K2Te (space group Fm-3m), +2% biaxial strain in the (001) plane, other dimensions held by DFT-r2SCAN -> mean electron effective mass 0.32 m_e
Na3As-type sodium antimonide, +2% (0001) biaxial strain by rSCAN -> mean electron effective mass 0.10 m_e
GaAl2AsSb2 (space group Cm) by DFT-r2SCAN -> mean electron effective mass 0.20 m_e
wurtzite zinc(II) oxide, +2.4% (0001) biaxial strain by GLLB-SC -> mean electron effective mass 0.23 m_e; vs measured: unstrained ZnO (P63mc): electron mass = 0.3 m_e
c-boron phosphide by PBE+D4 -> mean electron effective mass 0.30 m_e; vs measured: electron mass = 0.67 m_e (zincblende, 300 K)
stishovite (silicon dioxide) by DFT-PBEsol -> mean electron effective mass 0.43 m_e; vs measured: SiO2 (amorphous): electron mass = 0.5 m_e (film, tunnelling effective mass, thermally grown thin oxide, Fowler-Nordheim tunnelling)
BaAlGeH (space group P3m1) by DFT-PBE -> mean electron effective mass 0.26 m_e
defect chalcopyrite HgIn2Te4 by DFT-r2SCAN -> mean electron effective mass 0.10 m_e
K5Na3O4 (space group P-43m) by DFT-PBEsol -> mean electron effective mass 0.37 m_e
MgZn2O3 (space group I4/mmm), uniaxially strained by -0.75% along [001] by DFT (LDA) -> mean electron effective mass 0.25 m_e
3C-SiC (space group F-43m), +2% biaxial strain in the (110) plane by DFT-PBEsol -> mean electron effective mass 0.29 m_e; vs measured: unstrained SiC (zincblende, F-43m): electron mass = 0.31 m_e
cubic rubidium selenide, 2 GPa by DFT-PBEsol -> mean electron effective mass 0.31 m_e
cubic BAs (space group F-43m), -3% biaxial strain in the (001) plane by DFT-r2SCAN -> mean electron effective mass 0.28 m_e
SnSiO4 (space group I-4), in the GeSiO4 lattice by DFT-PBEsol -> mean electron effective mass 0.53 m_e
HfSiC2 (space group P3m1) by revPBE -> mean electron effective mass 0.38 m_e
germanium carbide (space group R-3m) by GLLB-SC -> mean electron effective mass 0.31 m_e